First-principles data

C1 P1 V1 W1 in R3m, No. 160 by PET-OMAD-S (machine-learned potential) => stiffness matrix element C44 71.98 GPa, Poisson's ratio (Hill) 0.343, polycrystalline P-wave velocity 5.869 km s⁻¹, aggregate shear-wave velocity V_S 2.872 km s⁻¹, elastic-constant Debye temperature T_D 421.2 K
Ba1 O6 Sb2 in P-31m, No. 162, +2.4% (0001) biaxial strain by CHGNet 0.3.0 (machine-learned potential) => average volume per atom 16 Å³ per atom; vs lab value: unstrained Ba1 O6 Sb2 (P-31m): volume = 15.59 Å³/atom (294 K, diffraction)
lithium silver copper telluride (LiAgCuTe2) in C2/m, No. 12 by DFT (PBEsol) => DOS near E_F (about ±0.2 eV) 0.362 states/eV per atom
titanium selenide (TiSe2), two-dimensional crystal, isotropic in-plane strain of +1% by revPBE => DOS near E_F (about ±0.2 eV) 0.209 states/eV per atom, elastic strain energy 2.581 meV atom⁻¹, mean in-plane 2D stress (positive = tensile) 0.809 N/m
intermetallic Pt3NiAl4 in R3, No. 146, +0.5% (0001) biaxial strain by PET-OMAD-S (machine-learned potential) => elastic strain energy 0.600 meV atom⁻¹, mean biaxial stress (tension positive) 1.378 GPa
Cu2InAlO5 in P63/mmc by MACE-MPA-0 (machine-learned potential) => G_Hill 28.67 GPa, Young's modulus (Voigt–Reuss–Hill average) 80.76 GPa, stiffness matrix element C11 190.0 GPa, stiffness matrix element C12 122.8 GPa, stiffness matrix element C13 131.1 GPa, stiffness matrix element C33 176.8 GPa
intermetallic Ru3Co2Al5 in P2/m, No. 10, uniaxial strain ε = +0.5% along [100] by DFT (PBE) => maximum first-shell Al–neighbour separation r_max 3.035 Å, average Poisson strain -0.139 %
barium yttrium vanadium oxide (Ba2YVO6) in Fm-3m, No. 225 by DFT (r2SCAN) => net spin moment 0.0 μ_B/atom
Al1 Br1 P1 Rb1 in Cc, No. 9, keeping the RbFePBr lattice by DFT (PBEsol) => calculated E_g 1.8 eV
ordered NbAs0.5P0.5 in Imm2, No. 44, under biaxial strain of +2% in the (001) plane, other dimensions fixed by DFT (PBE) => minimum optical phonon frequency ω_min at the Γ point (imaginary modes negative) 147.4 cm^-1
Na4Au2CTe in Amm2 by DFT (PBEsol) => density ρ 5.510 g/cm³, mean nearest-neighbour (NN) spacing 2.479 Å, lattice constant a 6.975 Å, unit-cell parameter b 9.014 Å, lattice parameter c 5.997 Å, average of the 6 shortest interatomic distances from the Te site 2.931 Å
ruthenium nickel germanide (RuNiGe2) in P4/mmm, No. 123, +1.5% (001) biaxial strain by SevenNet-0 (machine-learned potential) => average volume per atom 14 Å³ per atom